Computed values

SevenNet-0 (machine-learned potential) gives orthorhombic NiGe [Pnma] (+1.5% uniaxial strain along [010]) a mean atomic volume of 14 A^3/atom. Measurements on unstrained NiGe (Pnma) find a volume of 13.40 Å³/atom (diffraction). DFT-PBEsol predicts that RbNa2AgSO [Pmn21] has a ΔEf of -0.9 eV per atom.